zinc-blende CdTe in F-43m was studied in AFQMC, where its mean atomic volume equals 34.3 Å³ per atom. Experimentally, it has a volume of 34.01 Å³/atom (diffraction).

ClN3Sn in P2_1/m, monoclinic was studied in r²SCAN (remark: without LO-TO splitting), where its ω_max(Γ) equals 2135 cm-1.

Within B3LYP+SOC, Br2CdF2Rb2 in I4/mmm, tetragonal is found to have an elastic stiffness coefficient c33 of 18.19 GPa, an elastic stiffness coefficient c44 of 4.93 GPa, a Poisson's ratio (Voigt–Reuss–Hill average) of 0.261, a polycrystalline longitudinal elastic wave velocity v_l of 2.640 km s⁻¹, a shear sound speed (polycrystalline) of 1.501 km s⁻¹ and an elastic-constant Debye temperature T_D of 164.4 K.

Within GGA-PBEsol, Ga3AlP4 in P3m1 (remark: doubtful) is found to have a lattice thermal conductivity parallel to c (300 K) of 45.55 W/m-K.